Computed values

crystal, space group, case, experimental value, functional, result
trigonal Pt5S3Se5Te2, No. 156, "-3% biaxial strain in the (0001) plane, other dimensions held", -, LDA, calculated VBM–CBM gap 0.00 eV
orthorhombic AgIrPt2, No. 47, -, -, vdW-DF3-opt2, cell volume per atom 15.4 Å^3/atom
tetragonal NiPtMo2, No. 123, -, -, r2SCAN, calculated VBM–CBM gap 0.00 eV
Mg2CdZn3Se6, P3m1, -, -, r2SCAN, calculated direct band gap 0.619 eV
MgZrF6, Fm-3m, -, -, HSE06, calculated direct band gap 9.166 eV
trigonal Cd2MgF6, No. 162, -, -, r²SCAN+rVV10, directionally averaged hole effective mass (harmonic mean) 1.826 mₑ
SnSi3, Imm2, +0.8% uniaxial strain along [001], -, GFN1-xTB (tight binding), lowest Γ-point phonon frequency excluding acoustic modes (imaginary reported as negative) 36.47 cm⁻¹
hexagonal PtRu5, No. 187, -, -, MACE-MPA-0 (machine-learned potential), cell volume per atom 14.1 Å^3/atom
Cs3Rb2AgSb2, R-3m, -, -, PBEsol, θD from elastic constants 116.6 K
trigonal AgAlSe2 (silver aluminium selenide), No. 156, -0.75% uniaxial strain along [1-100], "unstrained AgAlSe2 (I-42d): band gap = 2.7 eV (powder, diffuse reflectance)", evGW0@r²SCAN, calculated direct band gap 2.204 eV
hexagonal LiSrAs, No. 194, -, -, PBEsol, incompressibility 43 GPa
MgBi4O8, P-1, -1% biaxial strain in the (001) plane, -, HISS, calculated direct band gap 2.834 eV; elastic strain energy 1.761 meV/atom; direction-averaged in-plane stress σip (positive for tension) -1.911 GPa